Calculated properties

When K5(O2)Br3 [#12] is calculated with r²SCAN+rVV10, the density is 2.58 g/cm³, the energy above competing phases is 36 meV/atom and the cohesive energy is 3.12 eV/atom.
We ran r2SCAN meta-GGA on rock salt niobium(III) nitride and found that its formation energy is -1.11 eV/atom. In the lab, NbN (phase not stated) shows a formation enthalpy of -59 kcal/mol (298 K).
We ran HSE06 hybrid DFT on zinc blende GeSi and found that its calculated band gap is 1.10 eV. As measured, Si0.5Ge0.5 (alloy, amorphous) has an optical gap of 1.45 eV (film, hydrogenated a-Si,Ge:H, about 50 at.% Ge, glow discharge, Tauc plot).
We ran r²SCANh on baddeleyite-type titanium(IV) oxide and found that its calculated least direct gap is 3.67 eV, its density is 4.61 g/cm³ and its energy above competing phases is 47 meV/atom. Experiment gives it a density of 4.72 g/cm³ (akaogiite). Experiment gives TiO2 (anatase, I41/amd) a smallest direct gap of 3.98 eV (experiment quoted from earlier work).
When Al4SnTe4 [#205] is calculated with HSEsol, the volume is 29.2 Å³/atom.
When CaHfSi2O7 [#5] is calculated with r2SCAN meta-GGA, the lattice thermal conductivity along a at 300 K by the Boltzmann equation in r2SCAN is 2.87 W/(m K), the lattice thermal conductivity along b at 300 K by the Boltzmann equation in r2SCAN is 2.34 W/(m K), the lattice thermal conductivity along c at 300 K by the Boltzmann equation in r2SCAN is 3.93 W/(m K), the free path beyond which half of the heat is carried at 300 K by the Boltzmann equation in r2SCAN is 10.2 nm, the mean lattice thermal conductivity with one isotope of each element at 300 K by the Boltzmann equation in r2SCAN is 3.05 W/(m K) and the share of the heat-carrying phonons' scattering that is by four-phonon collisions at 300 K by the Boltzmann equation in r2SCAN is 20.6 %.
We ran r2SCAN meta-GGA on Tb2NiZnGe2H4 [#187] (remark: 4f moments left out) and found that its magnetic moment is 0.00 μB/atom.
When the (0001) Y3Re7In2 surface [#166] is calculated with r2SCAN meta-GGA, the surface energy is 1.50 J/m2.
When BaAg2(O2)Br2 [#139] is calculated with BSE on r²SCAN, the linear dichroism of the O K edge is 13.28 Mb and the depth of the O K edge's first peak under the conduction band by the Bethe-Salpeter equation is 1.5 eV.
We ran r²SCAN+rVV10 on Cs2NaPt3IrTe6 [#166] and found that its bulk modulus is 36 GPa.
When Zr2O3S [#29] is calculated with r2SCAN meta-GGA, the bulk modulus is 196 GPa.
We ran r²SCAN, intrinsic part, bands filled at 300 K on BiSbAs [#164] and found that its spin Hall conductivity in r2SCAN is 697 ħ/e S/cm and its spin Hall conductivity in r2SCAN with the spin along its own flow is 199 ħ/e S/cm.
When Ag3Sn [#221] is calculated with r²SCAN+rVV10, the shear modulus is 26 GPa and the Young's modulus is 71 GPa. As measured, Ag3Sn (Pmmn) has a Young's modulus of 78.9 GPa (nanoindentation).
We ran r2SCAN meta-GGA on YRuO4 [#14] and found that its density is 5.88 g/cm³, its energy above competing phases is -33 meV/atom and its cohesive energy is 5.93 eV/atom.
When Cu5Co4AlO10 [#166] is calculated with r²SCAN+U, the magnetic moment is 0.00 μB/atom.
We ran HSE06 hybrid DFT on ThTeSe2 [#11] (carriers: both) and found that its electron mass in HSE06, in the lightest direction is 0.09 mₑ, its electron mass in HSE06, in the heaviest direction is 3.18 mₑ, its assured density-of-states mass of the electrons in HSE06 is 1.04 mₑ, its complexity factor of the electrons in HSE06 is 8.5, its assured complexity factor of the electrons in HSE06 is 8.5 and its least vertical distance from the electrons' band to the next, near its edge, in HSE06 is 0.18 eV.
When Pd2I3Br [P-4] (temperature: 300) is calculated with r2SCAN meta-GGA, the lattice thermal conductivity along c at 300 K by the Boltzmann equation in r2SCAN is 1.13 W/(m K).
We ran r2SCAN meta-GGA on thulium monosulphide [#194] and found that its formation energy is -2.17 eV/atom.
When TcIrSi3 [#116] is calculated with HSE06 hybrid DFT, the calculated band gap is 1.46 eV.
When Ca2Mo2C3 [#12] is calculated with DFT (PBEsol), the shear modulus is 59 GPa and the Young's modulus is 150 GPa.
When ScHfCAs [P63mc] is calculated with r²SCAN+rVV10, the formation energy is -1.11 eV/atom.
When Cu2ZnSiTe2S2 [#5] is calculated with an optimally tuned hybrid with spin-orbit coupling, the calculated band gap is 1.82 eV.
When MgNiO2 [#166] is calculated with r²SCAN, at 300 K with vibrations, the volume at 300 K with vibrations by r2SCAN is 9.30 Å³ per atom.
When KBiF4 [Pnma] (element: F) is calculated with r²SCAN, harmonic, the lowest optical phonon at Γ (negative if imaginary) by r2SCAN is 7 cm⁻¹, the highest phonon at Γ without the LO shift by r2SCAN is 412 cm⁻¹, the lowest phonon among the waves that double the cell (negative if imaginary) by r2SCAN is 6 cm⁻¹, the most imaginary phonon (negative, or 0 if there is none) by r2SCAN is 0 cm⁻¹, the top of the phonon spectrum by r2SCAN is 424 cm⁻¹ and the mean phonon frequency by r2SCAN is 200 cm⁻¹.
We ran HSE06 hybrid DFT on La2LuV3O12 [#15] and found that its calculated band gap is 4.53 eV.
When NaBi4Mg2O4F9 [Cc] is calculated with G0W0 with spin-orbit coupling, the calculated band gap is 4.69 eV.
We ran r2SCAN meta-GGA on the (10-12) HfBeGe surface [#194] and found that its surface energy is 1.73 J/m2.
When In4Se5 [#5] (temperature: 300) is calculated with Boltzmann equation in r²SCAN+rVV10, the mean lattice thermal conductivity at 300 K by the Boltzmann equation in r2SCAN is 0.96 W/(m K), the mean width of the phonons, as a share of their frequency, at 300 K by the Boltzmann equation in r2SCAN is 7.95 % and the share of the lattice thermal conductivity that is tunnelling between modes at 300 K by the Boltzmann equation in r2SCAN is 15.25 %.
When LaFe6Pd2TlSb24 [#3] is calculated with DFT (PBEsol), the bulk modulus is 97 GPa.
When Ca2LaGeN [#127] (temperature: 300, bands: hse06, doping: 20) is calculated with Boltzmann transport in two models of scattering (r²SCAN's bands fitted to HSE06's, with spin-orbit coupling), the two-signed Seebeck coefficient at 300 K is 0.0 μV/K.
When BeB2S4 [#7] is calculated with r2SCAN meta-GGA, the volume is 14.2 Å³/atom.
When Ir7PtBi6Sb3S7 [R3] is calculated with HSE06 hybrid DFT, the calculated least direct gap is 1.01 eV.